First-principles data

crystal; symmetry; case; method; remark; result; measured
ordered Pt2Ge0.5Si0.5; Pmn21; -; SevenNet-0 (machine-learned potential); "doubtful: it relaxed to a cell whose proportions differ from the given one's by over 8%; without LO-TO splitting"; highest phonon wavenumber at q = 0 (without LO–TO splitting) 393 cm-1; -
L10 MnGa; P4/mmm; -; AM05; -; net magnetization 1.25 μB per atom; -
Ti2Ru4IrAl3; P4mm; -; DFT (PBE); doubtful: it includes the strain energy of another functional's geometry; E_form -0.78 eV per atom; -
Ba2TiVS6; P-3m1; -; DFT (PBE); -; net magnetization 0.02 μB per atom; -
pyrite-type CdSe2; Pa-3; +2% (001) biaxial strain, out-of-plane dimension fixed; DFT (PBEsol); -; "mean nearest-neighbor separation 2.527 Å; shortest center-to-vertex distance in the Se coordination polyhedron 2.389 Å; largest Se–ligand distance in the first coordination shell 2.389 Å"; -
full-Heusler LiPd2Ge; -; -; DFT (PBE); -; "unit cell dimension a 6.078 Å; theoretical density 8.648 g/cm3; mean nearest-neighbor separation 2.632 Å"; a = 6.01 Å (Heusler (L2_1A type), X-ray diffraction)
rock-salt YAs; Fm-3m; -; MACE-MPA-0 (machine-learned potential); -; "Hill-averaged shear modulus GH 50.06 GPa; E_Hill 123.2 GPa; c11 171.2 GPa; c12 28.74 GPa; c44 39.40 GPa"; -
RhCo2; C2/m; -1% [010] uniaxial strain; DFT-LDA; -; "mean density of states in a window of roughly ±0.2 eV centred on EF 1.638 states/eV per atom; spin polarization ratio near the Fermi energy -5.97 %; maximum local spin moment 1.514 Bohr magnetons"; -
InTiCN; P4/mmm; -; DFT (PBE); -; calculated VBM–CBM gap 0.00 eV; -
Rb2KFeF6; Fm-3m; -; r2SCAN meta-GGA; -; maximum local spin moment 4.266 Bohr magnetons; -
cadmium(II) iodide (CdI2); R-3m; -; r2SCAN+rVV10; -; mean atomic volume 35.9 Å³/atom; CdI2 (P3m1): volume 35.48 Å³/atom (diffraction)
indium(III) nitride (InN); F-43m; -2% [111] uniaxial strain; GFN1-xTB (tight binding); -; "E_strained − E_unstrained 2.014 meV/atom; uniaxial stress σ (positive in tension) -1.864 GPa"; -
La2BiAlO6; P-6m2; -; PBEsol0; -; calculated minimum direct band gap 4.387 eV; -
CdZnO2; P3m1; +3% shear strain between [0001] and [1-100]; MACE-MPA-0 (machine-learned potential); -; "E_strained − E_unstrained 0.728 meV/atom; shear stress τ 0.531 GPa"; -
Pb2SnSSe2; Immm; -; DFT (PBEsol); -; E_form -0.50 eV per atom; -
BFO (BiFeO3); R3c; +1% biaxial strain parallel to (10-10); DFT (PBEsol); -; "mean density of states in a window of roughly ±0.2 eV centred on EF 0.641 states/eV per atom; spin polarization ratio near the Fermi energy -63.69 %; maximum local spin moment 2.407 Bohr magnetons"; unstrained BiFeO3 (R3c): ordered moment 3.8 μB (for Fe, approximate)
SnGe2SiO8; C2; -1.5% biaxial strain parallel to (100); r2SCAN meta-GGA; -; calculated minimum direct band gap 3.584 eV; -
Rb2Li2AsBr; R3m; -; DFT (PBEsol); -; "theoretical density 2.569 g/cm3; mean nearest-neighbor separation 2.958 Å; unit cell dimension a 5.273 Å; unit-cell parameter c 27.35 Å; average distance from the Rb site to its first coordination shell 3.324 Å"; -
antimony sulfide (Sb2S3); C2/m; -1.5% [100] uniaxial strain; PBE0@PBE; -; calculated minimum direct band gap 2.124 eV; unstrained Sb2S3 (Pnma): smallest direct gap 1.72 eV (single crystal, optical absorption)
Zn5Hg2SeTe6; Imm2; -; PBE+D4; -; calculated VBM–CBM gap 0.35 eV; -
In2Al3PAs4; Cm; -; DFT (PBE); doubtful; "average ε∞ 11.05; polarization-averaged long-wavelength refractive index 3.324"; -
Lu2NiSi3; P-6m2; -; PET-OMat-S (machine-learned potential); -; "Hill-averaged shear modulus GH 44.91 GPa; E_Hill 117.0 GPa; c11 170.7 GPa; c12 102.0 GPa; c13 66.31 GPa; c33 113.4 GPa"; -
Co4TiZrSi4; C2/m; -; optB86b-vdW; -; calculated VBM–CBM gap 0.00 eV; -
Ga2NP; P3m1; lattice parameters set to Al2NP values; SCAN; -; calculated VBM–CBM gap 0.00 eV; -